First-principles data

In experiments on Na2Mg(CO3)2 (R-3), a = 4.946, c = 16.422 Å (diffraction). With HSE06, we obtain for Na2Mg(CO3)2 [R-3] a unit-cell edge length a of 4.933 Å and a unit cell dimension c of 16.475 Å. Calculations on LiGdF4 [I41/a] with HSEsol yield an elastic constant C33 of 165 GPa, an elastic constant C44 of 39.9 GPa and an elastic constant C66 of 26.2 GPa. Measurements on FeCr2O4 (Fd-3m) find a C44 of 116.7 GPa (chromite, single crystal, 298 K). Calculations on FeCr2O4 [Fd-3m] with HSEsol yield an elastic constant C33 of 270 GPa, an elastic constant C44 of 89.8 GPa and an elastic constant C66 of 89.8 GPa. With B3LYP, we obtain for Ba2ZrS4 [I4/mmm] (on the r2SCAN+rVV10 structure) a theoretical electronic band gap of 1.81 eV. Experiment gives Ba2TiO4 (P21/c) a formation enthalpy of -2243 kJ/mol. With PBEsol, we obtain for Ba2TiO4 [P21/c] a formation energy of -3.10 eV atom⁻¹. Experiment gives Dy (P63/mmc) a shear modulus of 25.5 GPa (polycrystal, 298 K), a Young's modulus of 63.2 GPa (hcp), a Poisson's ratio of 0.247, a C11 of 74.7 GPa (hcp, single crystal, 298 K), a C12 of 25.3 GPa (single crystal, 300 K) and a C13 of 21.8 GPa (hexagonal, single crystal, 298 K). With revPBE, we obtain for hcp Dy [P6₃/mmc] an isotropic shear modulus of 26.1 GPa, an aggregate Young's modulus of 64.0 GPa, a polycrystalline Poisson's ratio ν of 0.227, an elastic constant C11 of 72.6 GPa, an elastic constant C12 of 20.9 GPa and an elastic constant C13 of 21.2 GPa. In the lab, LiNiO4P (Pnma) shows an optical gap of 5.1 eV (powder, main absorption edge in diffuse reflectance). Calculations on LiNiO₄P [Pnma] with vdW-DF2 yield a theoretical electronic band gap of 1.60 eV. As measured, IrSc (Pm-3m) has a = 3.206 Å. Calculations on B2 IrSc [Pm3̄m] with PBE+D3 yield a unit-cell edge length a of 3.191 Å. With r2SCAN with independent particles and HSE06's gap, at long wavelengths, we obtain for Ga₂S₄Sr [Fddd] (single point on the r2SCAN geometry) a refractive index n of 2.20 and a birefringence magnitude of 0.130. With HSE06, we obtain for brucite (H₂MgO₂) a theoretical electronic band gap of 6.12 eV. Experimentally, PbTiO3 (P4mm) has a = 3.895, c = 4.171 Å (90 K, diffraction). Calculations on tetragonal PbTiO3 [P4mm] with PBE0 yield a unit-cell edge length a of 3.809 Å and a unit cell dimension c of 4.667 Å. In experiments on BaH2 (Pnma), the volume is 18.54 Å³/atom (diffraction). Calculations on cotunnite-type BaH₂ with PBE0 yield a V/N of 18.4 Å³ per atom.